Computed values

copper scandium oxide (CuScO2) (P-6m2)
functional: GGA-PBEsol
volume: 12.0 Å³ per atom
experimental value: CuScO2 (P63/mmc): volume 12.74 Å³/atom (290 K, diffraction)

lanthanum ruthenium cadmium boride (LaRu2Cd2B) (P4/mmm)
functional: GGA-PBEsol
volume: 17.9 Å³ per atom